DFT results

rhombohedral Sb4AlP5 in R3m, rhombohedral
functional: HSEsol
theoretical energy band gap: 0.58 eV

Hf2Nb2TaC5 in R3m
functional: GGA-PBEsol
atomic volume: 11.4 A^3/atom

tetragonal RuCoPd2Si8 (ruthenium cobalt palladium silicide) in P4mm, tetragonal, +1.5% biaxial strain in the (001) plane
functional: WC
near-Fermi-level density of states (DOS, window half-width ≈ 0.4 eV): 0.297 states/eV per atom

orthorhombic PdNi3Si4 (palladium nickel silicide) in Pmc2_1, orthorhombic
functional: GGA-PBE
crystal density: 6.325 g/cm^3
average nearest-neighbor distance ⟨dNN⟩: 2.318 Å
a: 3.366 Å
lattice constant b: 11.55 Å
c lattice constant: 5.330 Å
average nearest-neighbor distance at the 10-coordinate Pd site: 2.594 Å

trigonal SrCeO3 (strontium cerium oxide) in P3m1, trigonal, +2.4% biaxial strain in the (0001) plane, other dimensions held
functional: r2SCAN meta-GGA
energy relative to the unstrained structure: 15.43 meV atom⁻¹
average in-plane stress (tensile positive): 6.801 GPa

orthorhombic intermetallic Ti4GaAl3 in Pmmm, orthorhombic
functional: r2SCAN meta-GGA
electronic density of states at the Fermi level N(EF): 0.788 states/eV per atom

merenskyite (palladium ditelluride)
functional: GGA-PBE
atomic volume: 26.0 A^3/atom
measured: volume = 23.90 Å³/atom (113 K, diffraction)

hexagonal WC (tungsten monocarbide) in P6_3mc, hexagonal, +2% biaxial strain in the (0001) plane
functional: r2SCAN meta-GGA
a: 3.223 Å
c lattice constant: 11.47 Å
crystal density: 12.61 g/cm^3
average nearest-neighbor distance ⟨dNN⟩: 2.006 Å
shortest C–neighbor distance in the first coordination shell: 1.992 Å
distance from carbon to the furthest atom in its first coordination sphere: 2.063 Å
measured: unstrained WC (hexagonal, P-6m2): density = 15630 kg/m³

defect chalcopyrite mercury selenogallate, -1% biaxial strain in the (001) plane
functional: PBE0@PBE
theoretical minimum direct energy gap: 2.465 eV
measured: unstrained HgGa2Se4 (thiogallate, I-4): smallest direct gap = 1.95 eV (300 K, optical)

orthorhombic SbBiO4 in Cmcm, orthorhombic
functional: DFT-LDA
crystal density: 8.149 g/cm^3
a: 3.929 Å
c lattice constant: 5.490 Å

Ge2STe in Cm, +2% biaxial strain in the (001) plane
functional: r2SCAN meta-GGA
energy relative to the unstrained structure: 2.746 meV atom⁻¹
average in-plane stress (tensile positive): 0.943 GPa

trigonal GeSi3 in P3m1, trigonal
functional: GFN1-xTB (tight binding)
lowest optical-branch frequency at the BZ center (negative for an imaginary mode): 57.52 cm-1

trigonal Zn4Ta2O9 (zinc tantalum oxide) in P-3c1, trigonal, -1.5% biaxial strain in the (0001) plane, other dimensions held
functional: r2SCAN meta-GGA
average electron effective mass: 0.60 m_e

tetragonal La3Ti2N3O4 in I-4m2, tetragonal, -4.5% biaxial strain in the (001) plane
functional: GGA-PBEsol
average electron effective mass: 0.47 m_e

In2GeSiO7 in Cm, -1.2% biaxial strain in the (010) plane
functional: GGA-PBE
average electron effective mass: 0.29 m_e

Pd (palladium)
functional: GGA-PBEsol
near-Fermi-level density of states (DOS, window half-width ≈ 0.2 eV): 2.126 states/eV per atom
⟨vF⟩: 2.945 10⁵ m/s